DFT-LDA predicts that cubic cesium lead fluoride (ε_[111] = -0.5%, uniaxial) has a lattice constant a of 4.716 Å, a density of 6.286 g/cm³, a mean distance to the nearest neighbour of 2.552 Å, a shortest distance from F to its first shell of neighbours of 2.358 Å, a longest distance from F to its first shell of neighbours of 2.358 Å and a mean transverse strain of 0.207 %. When unstrained CsPbF3 (Pm-3m) is measured, a = 4.8 Å and the density is 6 g/cm³.

r2SCAN meta-GGA gives Sn4Cu3Au (Pmma) ((001) in-plane biaxial strain of -2%) a lattice constant a of 5.130 Å, a lattice constant b of 4.092 Å, a lattice constant c of 14.89 Å, a density of 9.168 g/cm³, a mean distance to the nearest neighbour of 2.624 Å and a shortest distance from Au to its first shell of neighbours of 2.565 Å.

DFT (PBEsol) predicts that ReO3 (P6322) (+1.5% biaxial strain in the (0001) plane) has a lattice constant a of 4.920 Å, a lattice constant c of 4.398 Å, a density of 8.436 g/cm³, a mean distance to the nearest neighbour of 1.894 Å, a shortest distance from Re to its first shell of neighbours of 1.894 Å and a longest distance from Re to its first shell of neighbours of 1.894 Å. In experiments on unstrained ReO3 (P6322), a = 4.848, c = 4.48 Å. In experiments on unstrained ReO3 (Pm-3m), the density is 7.43 g/cm³.

DFT (PBEsol) predicts that SrAl2Si2 (P-3m1) has a lattice constant a of 4.179 Å, a lattice constant c of 7.343 Å, a density of 2.956 g/cm³ and a mean distance to the nearest neighbour of 2.646 Å. In experiments on it, a = 4.19, c = 7.429 Å (trigonal CaAl2Si2-type, powder XRD).

DFT (PBEsol) predicts that MgZn4S5 (R3m) has a lattice constant a of 3.823 Å, a lattice constant c of 47.08 Å, a density of 3.730 g/cm³, a mean distance to the nearest neighbour of 2.329 Å, a shortest distance from S to its first shell of neighbours of 2.319 Å and a longest distance from S to its first shell of neighbours of 2.452 Å.

DFT (PBEsol) predicts that C14 Laves phase TiFe2 (P63/mmc) has a lattice constant a of 4.657 Å, a lattice constant c of 7.648 Å, a density of 7.379 g/cm³, a mean distance to the nearest neighbour of 2.436 Å, a shortest distance from Ti to its first shell of neighbours of 2.725 Å and a longest distance from Ti to its first shell of neighbours of 2.867 Å. Measurements on TiFe2 (P63/mmc) find a = 4.77, c = 7.79 Å (MgZn2 type (C14)).

DFT (PBE) gives AsTaTe4 (Cmmm) (pressurized to 1 GPa) a lattice constant a of 9.600 Å, a lattice constant b of 9.704 Å, a lattice constant c of 3.944 Å, a density of 6.925 g/cm³, a mean distance to the nearest neighbour of 2.777 Å and a shortest distance from As to its first shell of neighbours of 2.835 Å.

DFT (PBEsol) predicts that GaAl2PAs2 (P3m1) (-1% biaxial strain in the (0001) plane) has a lattice constant a of 3.922 Å, a lattice constant c of 9.757 Å, a density of 3.891 g/cm³, a mean distance to the nearest neighbour of 2.397 Å, a shortest distance from P to its first shell of neighbours of 2.360 Å and a longest distance from P to its first shell of neighbours of 2.386 Å.

DFT (PBEsol) predicts that PdCuAuSn (F-43m) (at 5 GPa) has a lattice constant a of 6.285 Å, a density of 12.99 g/cm³, a mean distance to the nearest neighbour of 2.722 Å and a mean distance from the Au site to its 8 nearest neighbours of 2.722 Å.

DFT (PBEsol) predicts that SnGeSiN4 (Cm) ((001) in-plane biaxial strain of +0.5%) has a lattice constant a of 10.25 Å, a lattice constant b of 5.968 Å, a lattice constant c of 5.907 Å, a density of 6.203 g/cm³, a mean distance to the nearest neighbour of 1.908 Å and a shortest distance from N to its first shell of neighbours of 1.778 Å.

DFT (PBE) predicts that cubic double perovskite MoZnSr2O6 (pressurized to 7.5 GPa) has a lattice constant a of 7.886 Å, a density of 5.857 g/cm³ and a mean distance to the nearest neighbour of 2.095 Å.

DFT (PBEsol) predicts that Co3RhFe4 (P4/mmm) (pressurized to 3 GPa) has a lattice constant a of 3.996 Å, a lattice constant c of 5.705 Å, a density of 9.172 g/cm³, a mean distance to the nearest neighbour of 2.438 Å, a shortest distance from Fe to its first shell of neighbours of 2.420 Å and a longest distance from Fe to its first shell of neighbours of 2.973 Å.

DFT (PBEsol) gives Ga4AsSb3 (R3m) ((0001) in-plane biaxial strain of +3%) a lattice constant a of 4.380 Å, a lattice constant c of 81.84 Å, a density of 5.269 g/cm³, a mean distance to the nearest neighbour of 2.597 Å, a shortest distance from Ga to its first shell of neighbours of 2.458 Å and a longest distance from Ga to its first shell of neighbours of 2.672 Å.

DFT (PBEsol) predicts that ZrTiO4 (Cmmm) (-1% biaxial strain in the (001) plane) has a lattice constant a of 6.568 Å, a lattice constant b of 6.633 Å, a lattice constant c of 3.126 Å, a density of 4.952 g/cm³, a mean distance to the nearest neighbour of 1.977 Å and a shortest distance from Ti to its first shell of neighbours of 1.938 Å. In the lab, unstrained ZrTiO4 (orthorhombic, Pbcn) shows a density of 5.06 g/cm³.

PBE+D3(BJ) predicts that zinc silicon nitride (R3m) (pressurized to 3 GPa) has a lattice constant a of 3.043 Å, a lattice constant c of 15.48 Å, a density of 4.874 g/cm³, a mean distance to the nearest neighbour of 1.773 Å, a shortest distance from Si to its first shell of neighbours of 1.645 Å and a longest distance from Si to its first shell of neighbours of 1.645 Å.

DFT (PBEsol) gives AlAgPtRu2 (I4mm) (ε_[110] = +1.5%, uniaxial) a lattice constant a of 2.889 Å, a lattice constant c of 17.23 Å, a density of 12.29 g/cm³, a mean distance to the nearest neighbour of 2.602 Å, a shortest distance from Pt to its first shell of neighbours of 2.690 Å and a longest distance from Pt to its first shell of neighbours of 2.889 Å.

r2SCAN meta-GGA predicts that CoPdSi4 (R-3m) (-2% uniaxial strain along [0001]) has a lattice constant a of 3.872 Å, a lattice constant c of 38.82 Å, a density of 5.490 g/cm³, a mean distance to the nearest neighbour of 2.317 Å, a shortest distance from Co to its first shell of neighbours of 2.211 Å and a longest distance from Co to its first shell of neighbours of 2.360 Å.

DFT (PBE) predicts that TlCu2Te2 (I4/mmm) ((001) in-plane biaxial strain of +0.5%) has a lattice constant a of 4.052 Å, a lattice constant c of 15.61 Å, a density of 7.603 g/cm³, a mean distance to the nearest neighbour of 2.837 Å, a shortest distance from Te to its first shell of neighbours of 2.642 Å and a longest distance from Te to its first shell of neighbours of 2.642 Å. As measured, unstrained TlCu2Te2 (I4/mmm) has c = 15.21 Å (single crystal, single-crystal X-ray diffraction).

DFT (PBEsol) predicts that TiHfGe2 (Pmma) has a lattice constant a of 7.549 Å, a lattice constant b of 3.790 Å, a lattice constant c of 4.726 Å, a density of 9.128 g/cm³, a mean distance to the nearest neighbour of 2.676 Å and a shortest distance from Ge to its first shell of neighbours of 2.676 Å.

DFT (PBE) predicts that a sheet of GeS has a lattice constant a of 3.657 Å, a lattice constant b of 4.453 Å, a mean distance to the nearest neighbour of 2.423 Å, a height between the outermost atoms of 2.562 Å, a shortest distance from Ge to its first shell of neighbours of 2.423 Å and a longest distance from Ge to its first shell of neighbours of 2.470 Å.

DFT (PBEsol) gives GaIn3N4 (P3m1) ((0001) in-plane biaxial strain of +1.5%) a lattice constant a of 3.500 Å, a lattice constant c of 11.12 Å, a density of 6.619 g/cm³, a mean distance to the nearest neighbour of 2.085 Å, a shortest distance from Ga to its first shell of neighbours of 1.932 Å and a longest distance from Ga to its first shell of neighbours of 2.090 Å.

DFT (PBEsol) gives InAg (P4/mmm) a lattice constant a of 3.077 Å, a lattice constant c of 4.185 Å, a density of 9.335 g/cm³, a mean distance to the nearest neighbour of 3.018 Å, a shortest distance from Ag to its first shell of neighbours of 3.018 Å and a longest distance from Ag to its first shell of neighbours of 3.077 Å.

DFT (PBEsol) gives TiZrN2 (R-3m) ((0001) in-plane biaxial strain of +0.8%) a lattice constant a of 3.131 Å, a lattice constant c of 15.05 Å, a density of 6.513 g/cm³, a mean distance to the nearest neighbour of 2.178 Å, a shortest distance from Zr to its first shell of neighbours of 2.249 Å and a longest distance from Zr to its first shell of neighbours of 2.249 Å.

DFT (PBEsol) gives manganese sulfide (P63/mmc) (pressurized to 2 GPa) a lattice constant a of 3.156 Å, a lattice constant c of 5.672 Å, a density of 5.905 g/cm³, a mean distance to the nearest neighbour of 2.309 Å and a mean distance from the Mn site to its 8 nearest neighbours of 2.441 Å. Measurements on MnS (cubic) at ambient pressure find a density of 3.99 g/cm³ (298 K).